DFT results

Compound  Symmetry  System  Method  Result  measured
monoclinic Cs2GeBr3Cl2I  No. 8  -  PBEsol  lattice constant a 10.44 Å; lattice constant b 10.83 Å; lattice constant c 7.499 Å; density 4.202 g/cm³; mean distance to the nearest neighbour 2.736 Å; β of the conventional cell 133.7 °  -
monoclinic TaNbAs2P2  No. 6  -  PBEsol  lattice constant a 7.628 Å; lattice constant b 3.304 Å; lattice constant c 8.522 Å; density 8.086 g/cm³; mean distance to the nearest neighbour 2.507 Å; β of the conventional cell 111.8 °  -
Sn3Si2GeN8  Cm  at 10 GPa  HSE06  lattice constant a 10.20 Å; lattice constant b 5.956 Å; lattice constant c 5.887 Å; density 6.778 g/cm³; mean distance to the nearest neighbour 1.884 Å  -
AlBiS  Cmc21  -1% biaxial strain in the (001) plane  r²SCAN  lattice constant a 3.417 Å; lattice constant b 15.27 Å; lattice constant c 6.258 Å; density 5.454 g/cm³; mean distance to the nearest neighbour 2.427 Å; shortest distance from Al to its first shell of neighbours 2.269 Å  -
tetragonal Mn4FePtNi4  No. 83  -  PBEsol  lattice constant a 6.628 Å; lattice constant c 2.772 Å; density 9.622 g/cm³; mean distance to the nearest neighbour 2.469 Å  -
EuPd3B  Pm-3m  -  PBEsol  lattice constant a 4.295 Å; density 10.10 g/cm³; mean distance to the nearest neighbour 2.325 Å  a = 4.196 Å (diffraction)
VWCN  P3m1  +0.8% uniaxial strain along [1-100]  r²SCAN  lattice constant a 2.965 Å; lattice constant c 10.26 Å; density 11.13 g/cm³; mean distance to the nearest neighbour 2.089 Å; shortest distance from V to its first shell of neighbours 2.017 Å; longest distance from V to its first shell of neighbours 2.192 Å  -
orthorhombic RhAuCu4  No. 47  -3% biaxial strain in the (001) plane  r²SCAN  lattice constant a 2.680 Å; lattice constant b 3.289 Å; lattice constant c 8.721 Å; density 11.97 g/cm³; mean distance to the nearest neighbour 2.528 Å; shortest distance from Au to its first shell of neighbours 2.675 Å  -
monoclinic Zr2CoGe2  No. 12  at 5 GPa  r²SCAN  lattice constant a 9.794 Å; lattice constant b 3.923 Å; lattice constant c 9.534 Å; density 7.899 g/cm³; mean distance to the nearest neighbour 2.480 Å; shortest distance from Co to its first shell of neighbours 2.280 Å  -
BaSrAu3Al4As  Pmm2  -  r²SCAN  lattice constant a 4.585 Å; lattice constant b 4.599 Å; lattice constant c 10.45 Å; density 7.526 g/cm³; mean distance to the nearest neighbour 2.779 Å  -
tetragonal TaNb9  No. 123  -  r²SCAN  lattice constant a 3.301 Å; lattice constant c 16.51 Å; density 9.388 g/cm³; mean distance to the nearest neighbour 2.856 Å  -
tetragonal Mn2AgSnSe4  No. 121  -  r²SCAN  lattice constant a 6.004 Å; lattice constant c 12.05 Å; density 4.988 g/cm³; mean distance to the nearest neighbour 2.568 Å  -
tetragonal MnAgIn2Te4  No. 121  -1.5% biaxial strain in the (001) plane  PBEsol  lattice constant a 6.389 Å; lattice constant c 12.81 Å; density 5.734 g/cm³; mean distance to the nearest neighbour 2.698 Å; shortest distance from In to its first shell of neighbours 2.860 Å; longest distance from In to its first shell of neighbours 2.860 Å  -
rhombohedral La2Fe17  No. 166  -2% biaxial strain in the (0001) plane  PBEsol  lattice constant a 8.189 Å; lattice constant c 12.45 Å; density 8.458 g/cm³; mean distance to the nearest neighbour 2.418 Å; shortest distance from Fe to its first shell of neighbours 2.325 Å; longest distance from Fe to its first shell of neighbours 2.646 Å  -
LaNi4Ge  Cmmm  -  PBEsol  lattice constant a 5.123 Å; lattice constant b 8.344 Å; lattice constant c 4.001 Å; density 8.666 g/cm³; mean distance to the nearest neighbour 2.498 Å  -
tetragonal In3GaAs4  No. 139  -  r²SCAN  lattice constant a 5.617 Å; lattice constant c 11.20 Å; density 6.712 g/cm³; mean distance to the nearest neighbour 2.744 Å; shortest distance from Ga to its first shell of neighbours 2.649 Å; longest distance from Ga to its first shell of neighbours 2.808 Å  -
Y3InN2  P63/mmc  -  r²SCAN  lattice constant a 3.504 Å; lattice constant c 21.38 Å; density 5.983 g/cm³; mean distance to the nearest neighbour 2.559 Å; shortest distance from N to its first shell of neighbours 2.387 Å; longest distance from N to its first shell of neighbours 2.492 Å  -
tetragonal Mn14CrCo  No. 123  at 16 GPa  r²SCAN  lattice constant a 4.847 Å; lattice constant c 6.807 Å; density 9.139 g/cm³; mean distance to the nearest neighbour 2.407 Å; shortest distance from Cr to its first shell of neighbours 2.423 Å; longest distance from Cr to its first shell of neighbours 2.430 Å  -
TiMoGe  Pnma  at 2.5 GPa  r²SCAN  lattice constant a 6.760 Å; lattice constant b 3.379 Å; lattice constant c 8.195 Å; density 7.680 g/cm³; mean distance to the nearest neighbour 2.556 Å; shortest distance from Ti to its first shell of neighbours 2.631 Å  -
hexagonal PrNi5  No. 191  +2.4% biaxial strain in the (0001) plane  PBEsol  lattice constant a 4.902 Å; lattice constant c 3.873 Å; density 8.950 g/cm³; mean distance to the nearest neighbour 2.470 Å; shortest distance from Pr to its first shell of neighbours 2.830 Å; longest distance from Pr to its first shell of neighbours 3.124 Å  unstrained PrNi5 (CaCu5 type, P6/mmm): density = 8.55 g/cm³ (X-ray density from lattice constants); unstrained PrNi5 (P6/mmm): a = 4.971, c = 3.972 Å (diffraction)
wadsleyite-type Zn2SiO4  -  -1.5% biaxial strain in the (001) plane  HSE06  lattice constant a 5.666 Å; lattice constant b 11.35 Å; lattice constant c 8.604 Å; density 5.349 g/cm³; mean distance to the nearest neighbour 1.783 Å; shortest distance from Si to its first shell of neighbours 1.630 Å  Zn2SiO4 (Imma): a = 5.74, b = 11.507, c = 8.396 Å (diffraction, on the paper's own axes); unstrained Zn2SiO4 (beta (modified spinel), Imma): density = 5.34 g/cm³
orthorhombic SnPtS2Te2  No. 44  -1% uniaxial strain along [010]  r²SCAN  lattice constant a 7.673 Å; lattice constant b 7.764 Å; lattice constant c 10.69 Å; density 6.602 g/cm³; mean distance to the nearest neighbour 2.560 Å; shortest distance from Sn to its first shell of neighbours 2.593 Å  -
orthorhombic TiCoPtAl  No. 51  -  r²SCAN  lattice constant a 5.475 Å; lattice constant b 3.679 Å; lattice constant c 5.459 Å; density 9.933 g/cm³; mean distance to the nearest neighbour 2.554 Å; shortest distance from Pt to its first shell of neighbours 2.583 Å  -
monoclinic Mo2VTe6  No. 12  -  rev-vdW-DF2  lattice constant a 17.47 Å; lattice constant b 3.452 Å; lattice constant c 8.107 Å; density 7.203 g/cm³; mean distance to the nearest neighbour 2.709 Å; β of the conventional cell 108.0 °  -
C6N4  P21/c  at 8 GPa  HSE06+D3  lattice constant a 6.335 Å; lattice constant b 5.586 Å; lattice constant c 8.630 Å; density 1.860 g/cm³; mean distance to the nearest neighbour 1.188 Å; shortest distance from N to its first shell of neighbours 1.147 Å  C6N4 (P21/c): b = 6.214 Å (295 K, diffraction, on the paper's own axes)
MgV2O5  Cmcm  -  r²SCAN  lattice constant a 3.668 Å; lattice constant b 10.01 Å; lattice constant c 10.99 Å; density 3.393 g/cm³; mean distance to the nearest neighbour 1.804 Å; shortest distance from Mg to its first shell of neighbours 2.023 Å  a = 3.692 Å (X-ray diffraction, on the paper's own axes)
hexagonal Mg2LaSmCu4  No. 187  -  PBEsol  lattice constant a 4.569 Å; lattice constant c 8.639 Å; density 6.294 g/cm³; mean distance to the nearest neighbour 2.765 Å; shortest distance from Sm to its first shell of neighbours 2.836 Å; longest distance from Sm to its first shell of neighbours 3.362 Å  -
tetragonal InBi  No. 129  +2% uniaxial strain along [110]  r²SCAN  lattice constant a 4.920 Å; lattice constant c 5.213 Å; density 8.524 g/cm³; mean distance to the nearest neighbour 3.094 Å; shortest distance from Bi to its first shell of neighbours 3.094 Å; longest distance from Bi to its first shell of neighbours 3.094 Å  unstrained InBi (PbO type, P4/nmm): a = 5.012, c = 4.779 Å (neutron powder diffraction)
monoclinic C7H4Br2O  No. 11  -1.5% biaxial strain in the (010) plane  HSE06+D3  lattice constant a 4.027 Å; lattice constant b 15.00 Å; lattice constant c 6.050 Å; density 2.400 g/cm³; mean distance to the nearest neighbour 1.259 Å; shortest distance from H to its first shell of neighbours 1.083 Å  -
rhombohedral V3Cr3Ge2  No. 155  -  r²SCAN  lattice constant a 6.545 Å; lattice constant c 8.031 Å; density 7.591 g/cm³; mean distance to the nearest neighbour 2.382 Å  -
monoclinic C12H4Cl4S4  No. 14  at 1 GPa  r2SCAN+D3(BJ)  lattice constant a 3.975 Å; lattice constant b 13.73 Å; lattice constant c 12.09 Å; density 2.109 g/cm³; mean distance to the nearest neighbour 1.407 Å; shortest distance from C to its first shell of neighbours 1.080 Å  C12H4Cl4S4 (P21/c): a = 4.289, b = 13.968, c = 11.991 Å (single crystal, 123.1 K, single-crystal X-ray diffraction, on the paper's own axes)
trigonal Pb3SSe2  No. 164  +0.75% biaxial strain in the (0001) plane  r²SCAN  lattice constant a 4.353 Å; lattice constant c 10.50 Å; density 7.822 g/cm³; mean distance to the nearest neighbour 3.050 Å; shortest distance from S to its first shell of neighbours 3.013 Å; longest distance from S to its first shell of neighbours 3.013 Å  -